Computed values

* ScN (scandium(III) nitride) [P63mc], constrained to the InN lattice: PET-MAD-S 1.6 (machine-learned potential) elastic stiffness constant C44 54.87 GPa, Hill-averaged Poisson ratio 0.290, vL (polycrystal) 7.187 km s⁻¹, S-wave velocity of the polycrystalline material 3.911 km s⁻¹, elastic Debye temperature θD 520.4 K [measured: unstrained ScN (Fm-3m): Debye temperature 721 K]
* tetragonal monostrontium ruthenate [I4/mcm]: DFT (PBE) N(E) within ~0.2 eV of EF 0.463 states/eV per atom, spin polarization near the Fermi level -26.43 %, maximum local spin moment 1.182 μ_B [measured: SrRuO3 (Pnma): ordered moment 1.4 μB (for Ru, neutron powder diffraction)]
* Mg2ZrTiO6 [I4mm]: r2SCAN meta-GGA V/N 13.5 Å^3/atom
* HfGeSi2O8 [P2]: r2SCAN meta-GGA calculated direct gap Eg,dir 4.501 eV
* ScGe2SbTe5 [P3m1], (0001) biaxial strain, ε = -1.5%: rev-vdW-DF2 (remark: doubtful) effective mass of electrons 0.62 m_e
* TaSbO5 [P2/m]: r2SCAN meta-GGA hole eff. mass (directional harmonic avg.) 1.495 m_e
* MnFePt6 [P4/mmm]: DFT (PBE) net spin moment 1.11 μB/atom
* BePbSTe [R3m]: PET-OMAD-S (machine-learned potential) V/N 22.4 Å^3/atom
* Au4SnSb [R3], at 2 GPa: LAK N(E) within ~0.2 eV of EF 0.359 states/eV per atom
* ZrOTe [I-4m2]: DFT (PBEsol) (remark: doubtful) N(E) within ~0.2 eV of EF 0.186 states/eV per atom
* BiCuSeO [P4/nmm], +0.8% uniaxial deformation along [100]: DFT (PBE) (remark: doubtful) strain averaged over the two transverse directions -0.281 %
* Ta2V3C5 [P-6m2]: vdW-DF-cx N(E) within ~0.2 eV of EF 0.958 states/eV per atom
* NaLiNb2O6 [R3], -0.8% uniaxial strain along [0001]: HSE06@PBE calculated direct gap Eg,dir 5.246 eV
* KLaZr2O6 [Amm2]: SevenNet-0 (machine-learned potential) (remark: without LO-TO splitting) highest Γ-point phonon frequency 732 1/cm
* Ca2ZrTiO6 [Fm-3m]: DFT (PBE) (remark: doubtful) hole eff. mass (directional harmonic avg.) 1.257 m_e
* NaLaHf2O6 [Fm-3m], at 12 gigapascals: DFT (PBEsol) calculated direct gap Eg,dir 2.917 eV
* Ti2TaWRu4 [P4/mmm]: PET-OMat-S (machine-learned potential) V/N 15.1 Å^3/atom
* Ga2SeS [P63mc], -1% biaxial strain in the (0001) plane: PET-MAD-S 1.6+D3(BJ) (machine-learned potential) V/N 22.5 Å^3/atom
* MnPSe3 (manganese selenophosphate) [R-3], [11-20]–[1-100] shear strain: +1.5%: rev-vdW-DF2 (remark: doubtful) effective mass of electrons 2.19 m_e
* Ti2PdCoSi4 [Pm]: MS2 (remark: doubtful: it includes the strain energy of another functional's geometry) formation energy per atom -0.36 eV atom⁻¹
* NaBiS2 (sodium bismuth disulfide) [I41/amd], (001) biaxial strain, ε = +3%: rVV10 hole eff. mass (directional harmonic avg.) 0.209 m_e
* Hf4CN2 [Cmme], at 10 GPa: PET-OMAD-S (machine-learned potential) V/N 12.7 Å^3/atom
* Re2S3Se, two-dimensional (2D) nanosheet: LDA+SOC (remark: doubtful: the cells may differ in a second way, such as a distortion that only some of them made, so their differences needn't come from the stated change) N(E) within ~0.2 eV of EF 0.257 states/eV per atom
* TaHfW2N4 [Pmm2], Pmm2 order with 22% unlike pairs: rSCAN (remark: doubtful: it includes the strain energy of another functional's geometry) ΔE relative to the Pmm2 ordered structure (44% unlike pairs) 56.08 meV/atom
* NiO [R-3m], -1.2% biaxial strain in the (11-20) plane: WC net spin moment 0.00 μB/atom
* BaCaHf2O6 [P4/mmm], constrained to the BaSrHf2O6 lattice: DFT (PBEsol) effective mass of electrons 0.48 m_e
* ScSbO4 [I41/amd]: WC (remark: doubtful: it includes the strain energy of another functional's geometry) formation energy per atom -2.14 eV atom⁻¹
* WMo7 [P2/m], -1.2% biaxial strain in the (100) plane: EAM (force field) V/N 15.5 Å^3/atom
* CaMgZnN2 [P2/c]: MACE-MPA-0 (machine-learned potential) bulk modulus 111 GPa
* Ga2AlN2Sb [P3m1]: SevenNet-0 (machine-learned potential) (remark: doubtful: the cell is unstable against strain in DFT) VRH shear modulus G 20.34 GPa, Young's modulus (Voigt–Reuss–Hill average) 54.96 GPa, elastic stiffness constant C11 160.3 GPa, elastic stiffness constant C12 78.41 GPa, elastic stiffness constant C13 14.28 GPa, elastic stiffness constant C33 80.25 GPa
* Mo5Ge3 [I4/mcm]: DFT (PBE) V/N 15.3 Å^3/atom
* α-lithium aluminium oxide [R-3m], -0.5% uniaxial deformation along [0001]: DFT (PBE) lowest zone-center optical phonon frequency (negative if imaginary) 241.7 1/cm, ε∞ (isotropic average) 3.098